Compound	Space group	System	Method	Result	measured
MnS	#225	-	PET-OMat-S (machine-learned potential)	volume 15.4 Å³ per atom	MnS (F-43m): volume 21.95 Å³/atom (diffraction)
cubic SrCl2	-	(1 1 0) surface plane, d_slab = 7.3 Å	HSE06@PBE	electron affinity 1.37 eV	-
CsCaBr3	#194	(10-10) surface plane, d_slab = 20.0 Å	DFT-LDA	ionization energy 6.34 eV	-
TiSi3O8	#10	ytterbium atom occupying a titanium lattice site (Yb_Ti), 1-in-4 replacement	DFT (PBEsol)	lattice constant a 4.308 Å; lattice constant b 2.758 Å; lattice constant c 8.739 Å; mean distance from the doped site to its 6 nearest neighbours 2.103 Å; change in volume per atom 2.254 %	-
YRu2Si2	I4/mmm	neutral Si vacancy, 25-atom cell	DFT (PBEsol)	density of states within about 0.4 eV of the Fermi level 0.670 states/eV per atom	-
Al4Ga2PAs2Sb3	#6	-	PET-OMat-S (machine-learned potential)	bulk modulus 56 GPa	-
Ti2CoCu	P21/m	(010) surface, 7.5 Å film	DFT-LDA	surface energy 2.42 J/m²	-
c-Si	-	(1 1 1) surface plane, 15.8 Å thick hydrogen-passivated film	HSE06 hybrid DFT	electron affinity 3.57 eV	-